intermetallic EuHg3, (0001) film, thickness t ≈ 8 Å by hybrid DFT (HSE06) (remark: not the ground state) => magnetic moment 1.97 μB per atom
intermetallic Zr4CoAg in P4/mmm, tetragonal, (110) facet, 6.8 Å thick layer by hybrid DFT (HSE06) (remark: doubtful: the cells may be in different spin or electronic states, so their differences needn't come from the stated change) => magnetic moment 0.20 μB per atom
FePt4Zn in P4/mmm, (110) surface, 3.9 Å film by HSE03 => magnetic moment 0.75 μB per atom
intermetallic MnRu2RhGa2 in C2/m, monoclinic by DFT-PBEsol (remark: not the ground state) => magnetic moment 0.47 μB per atom
Co3NiCu2 in P-6m2 by vdW-DF2 => magnetic moment 0.81 μB per atom
samarium rhodium germanide SmRh2Ge2 in I4/mmm, tetragonal by PBEsol+U => magnetic moment 1.21 μB per atom
intermetallic Fe2Ni3Al3 in Amm2, orthorhombic by DFT (LDA) => magnetic moment 0.38 μB per atom
intermetallic TiPd3Zn2 in P4/mmm, tetragonal, (110) facet, 8.1 Å thick layer by DFT (r2SCAN) => magnetic moment 0.18 μB per atom
intermetallic ZrAu2, (100) film, t ≈ 7 Å, outermost Au atoms replaced with Cu by DFT-PBEsol => magnetic moment 0.14 μB per atom
PrCrO4 in I41/amd by PBEsol+SOC => magnetic moment 0.49 μB per atom
intermetallic IrCo in P-6m2, hexagonal, (11-20) facet, 4.0 Å thick layer by r²SCAN+rVV10 (remark: doubtful: the cell isn't fully relaxed) => magnetic moment 1.53 μB per atom
Cl1 O4 P1 U1 in Cmcm, orthorhombic, (001) facet, 7.0 Å thick layer by DFT-PBEsol => magnetic moment 0.29 μB per atom
La3Co3Bi in P63/m, (0001) surface, 10.6 Å film by HISS => magnetic moment 0.44 μB per atom
cobalt(II) hexafluoroantimonate in P-1, triclinic by rVV10 => magnetic moment 0.20 μB per atom
fct CoPt by BLYP => magnetic moment 1.10 μB per atom; vs experiment: net moment = 1.2 μB/atom
ruthenium niobium oxide RuNbO4 in I4_1md, tetragonal, (110) facet, 9.6 Å thick layer by DFT-PBEsol => magnetic moment 0.09 μB per atom